Mo2Se3Te [P3m1, #156], +1.6% biaxial strain in (0001), no Poisson relaxation; r2SCAN+rVV10; theoretical smallest direct gap 0.930 eV; vs measured: Mo2Se3Te (alloy, P63/mmc): optical gap = 1.42 eV (1 layer, photoluminescence peak)
fluorite-type MgF2 [Fm-3m]; HSE03; theoretical band gap 8.28 eV; vs measured: MgF2 (P42/mnm): band gap = 12.0 eV
Cd2Zr2P3Cl3 [C2/m, #12], +3% strain applied along the [001] axis; PBE+D3(BJ); theoretical band gap 0.70 eV
LuNbO4 [P-4m2, #115]; r2SCAN; hole mass (harmonic mean over directions) 1.487 m_e
MgInAlO4 [Imma], -0.75% biaxial strain in the (001) plane; r2SCAN; volume 11.0 Å³/atom
CdHg2S3 [Imm2, #44]; RPBE (remark: doubtful: the gap is so narrow that the bands may be inverted); hole mass (harmonic mean over directions) 0.091 m_e
Co2RuSi6 [P-3m1, #164]; PET-OMat-S (machine-learned potential); volume 13.6 Å³/atom
FePt2Cu [Pmmm, #47], under uniaxial strain of +2% in the [010] direction, other dimensions fixed; PBEsol; net moment 0.00 μB/atom
GaAl2N3 [P6_3mc, #186]; LDA (remark: doubtful: it includes the strain energy of another functional's geometry); energy of formation -1.45 eV/atom
HgZnSeTe [P3m1, #156]; HSE06; theoretical smallest direct gap 0.524 eV
L12 PtCu3; LDA (remark: doubtful); mean Fermi velocity 6.331 10⁵ m/s
PbHg5S6 [Pm, #6]; PBE (remark: doubtful); hole mass (harmonic mean over directions) 1.288 m_e
NiTa2 [Fm-3m, #225], under uniaxial strain of +1.6% in the [001] direction, other dimensions fixed; WC; density of states within about 0.2 eV of the Fermi level 1.243 states/eV per atom
Mg2CdZnO4 [P3m1], -2% biaxial strain in the (11-20) plane; WC; energy relative to the unstrained cell 3.945 meV/atom; mean in-plane stress, positive in tension -2.285 GPa
WMoCo6 [P-6m2], +1% biaxial strain in the (0001) plane; PBEsol; lattice constant a 5.101 Å; lattice constant c 4.020 Å; density 11.61 g/cm³; mean distance to the nearest neighbour 2.480 Å; shortest distance from W to its first shell of neighbours 2.520 Å; longest distance from W to its first shell of neighbours 2.551 Å
CsCdI2Br [Pmmm, #47], -1.2% strain applied along the [010] axis; PBEsol; longest distance from Cs to its first shell of neighbours 4.821 Å; mean transverse strain 0.339 %
Hf2Zr3O10 [I4/mmm, #139], (001) plane strained biaxially by +1.5%; SevenNet-l3i5 (machine-learned potential); volume 11.5 Å³/atom
wurtzite H4NF; PBEsol; shear modulus (Hill average) 6.32 GPa; Young's modulus (Hill average) 17.82 GPa; elastic constant C11 42.35 GPa; elastic constant C12 29.92 GPa; elastic constant C13 27.32 GPa
YSc3In2N6 [Cm, #8]; PBE; lattice constant a 14.40 Å; lattice constant b 3.303 Å; lattice constant c 6.516 Å; density 5.901 g/cm³; mean distance to the nearest neighbour 2.262 Å; β of the conventional cell 102.5 °
CaCd2Sb2 [P-3m1, #164]; r2SCAN; theoretical smallest direct gap 0.581 eV
TaLi2 [Cmmm, #65]; PBE; density of states within about 0.2 eV of the Fermi level 0.529 states/eV per atom
fluorite ZrO2, at p = 2.5 GPa; PBE; lattice constant a 5.101 Å; density 6.168 g/cm³; mean distance to the nearest neighbour 2.209 Å; shortest distance from O to its first shell of neighbours 2.209 Å; longest distance from O to its first shell of neighbours 2.209 Å; change in volume -1.031 %; vs measured: ZrO2 (cubic fluorite, Fm-3m): a = 5.12 Å (value depends on stabiliser content); ZrO2 (cubic, Fm-3m) at ambient pressure: density = 5.9 g/cm³ (stabilised with CaO)
Ga2TeSe [P-6m2, #187], P-6m2 ordering, 5% unlike pairs; SCAN; mean electron mass 0.30 m_e
HfZrSn2O8 [Pmmm, #47]; PET-OMat-S (machine-learned potential); volume 12.8 Å³/atom